Hf2TaC2N (space group #164) by MACE-MPA-0 (machine-learned potential) (remark: without LO-TO splitting) → top zone-centre optical mode 593 cm^-1
TaSi (space group Cmmm) by r2SCAN (remark: without LO-TO splitting) → top zone-centre optical mode 401 cm^-1
B3 MgS by PBE+D3(BJ) (remark: without LO-TO splitting) → top zone-centre optical mode 343 cm^-1; vs lab value: MgS (Fm-3m): highest zone-centre phonon = 240 cm⁻¹ (infrared spectroscopy)
rock-salt ScN by r2SCAN (remark: without LO-TO splitting) → top zone-centre optical mode 306 cm^-1; vs lab value: ScN (Fm-3m): highest zone-centre phonon = 340.7 cm⁻¹ (film, spectroscopic ellipsometry)
AlB2-type TiB2 (space group P6/mmm) by MACE-MPA-0 (machine-learned potential) (remark: without LO-TO splitting) → top zone-centre optical mode 860 cm^-1
Li2PdAg (space group Fm-3m) by LDA (remark: without LO-TO splitting) → top zone-centre optical mode 440 cm^-1
SrAg2As2 (space group P4/nmm) by PET-OMat-S (machine-learned potential) (remark: without LO-TO splitting) → top zone-centre optical mode 199 cm^-1
rutile SnO2 (space group P42/mnm), +2% biaxial strain in the (110) plane by AM05 (remark: without LO-TO splitting) → top zone-centre optical mode 713 cm^-1; vs lab value: unstrained SnO2 (rutile (cassiterite), P42/mnm): highest zone-centre phonon = 773 cm⁻¹ (Raman)
LiInCl4 (space group #166), at 4 gigapascals by PET-OMAD-S (machine-learned potential) (remark: without LO-TO splitting) → top zone-centre optical mode 360 cm^-1
LiHg3O2 (space group #166) by PBEsol (remark: without LO-TO splitting) → top zone-centre optical mode 713 cm^-1
Mg3SeTe2 (space group #44) by LDA (remark: without LO-TO splitting) → top zone-centre optical mode 288 cm^-1
Nb2Ge (space group #164) by PET-OMat-S (machine-learned potential) (remark: without LO-TO splitting) → top zone-centre optical mode 268 cm^-1